CdCl2 [R-3m, rhombohedral]
functional: vdW-DF3-opt2
average volume per atom: 24.7 Å³/atom
experiment: volume 24.94 Å³/atom (diffraction)

Zr5B6H4 [R-3m, rhombohedral]
functional: GGA-PBE
average volume per atom: 9.8 Å³/atom

NaMn2TlAs2 [P4/nmm]
functional: r²SCAN
average volume per atom: 22.5 Å³/atom

Li2BaCaH6 [P4/mmm, tetragonal]
functional: r2SCAN+rVV10
average volume per atom: 11.0 Å³/atom

Rb2LiInI6 [R-3, rhombohedral]
functional: r2SCAN+rVV10
average volume per atom: 39.2 Å³/atom

BaSrHfO4 [Pnma, orthorhombic]
functional: HSEsol
average volume per atom: 15.6 Å³/atom

MnBr2 [R-3m]
functional: r2SCAN+rVV10
average volume per atom: 26.5 Å³/atom

SrYb2O3 [P-3m1]
functional: r2SCANh
average volume per atom: 14.9 Å³/atom

Ti3Co3BeSi2 [P-62m, hexagonal]
functional: GGA-PBE
average volume per atom: 12.5 Å³/atom

Heusler Co2MnSi [Fm-3m, cubic]
functional: GGA-PBE
average volume per atom: 11.1 Å³/atom
experiment: volume 11.09 Å³/atom (diffraction)

Ni6Ge2B [P-62m]
functional: r²SCAN
average volume per atom: 10.6 Å³/atom

Cs3TeCl [P6_3/mmc, hexagonal]
functional: r2SCAN+rVV10
average volume per atom: 43.4 Å³/atom

K2Sr(O2)2 [P6_3/mmc, hexagonal]
functional: r²SCAN
average volume per atom: 15.9 Å³/atom

TlPb3 [Pm-3m, cubic]
functional: r²SCAN
average volume per atom: 30.8 Å³/atom

Mo3Co3Ge2P [P-62m]
functional: GGA-PBE
average volume per atom: 13.1 Å³/atom

A-type Eu2O3 [P-3m1]
functional: r2SCAN+rVV10
average volume per atom: 14.2 Å³/atom
experiment: Eu2O3 (Ia-3): volume 16.05 Å³/atom (diffraction)

Na2MgSe2 [Ibam, orthorhombic]
functional: HSE
average volume per atom: 25.6 Å³/atom

YRh(BO3)2 [R-3, rhombohedral]
functional: r2SCAN+rVV10
average volume per atom: 10.3 Å³/atom

KOs2O6 [Fm-3m, cubic]
functional: GGA-PBE
average volume per atom: 12.6 Å³/atom
experiment: KOs2O6 (Fd-3m): volume 14.25 Å³/atom (diffraction)

EuZnSn [Pnma, orthorhombic]
functional: r²SCAN
average volume per atom: 24.8 Å³/atom

NaHTe [P2_1/m, monoclinic]
functional: r²SCAN
average volume per atom: 24.1 Å³/atom

KBi2CuS4 [Cmc21]
functional: r2SCAN+D3
average volume per atom: 24.1 Å³/atom
experiment: volume 24.71 Å³/atom (diffraction)

Ba2CoTaSe6 [C2/m, monoclinic]
functional: r2SCAN+rVV10
average volume per atom: 25.1 Å³/atom

Fe4SiP3 [Pm, monoclinic], no spin
functional: r²SCAN
average volume per atom: 11.0 Å³/atom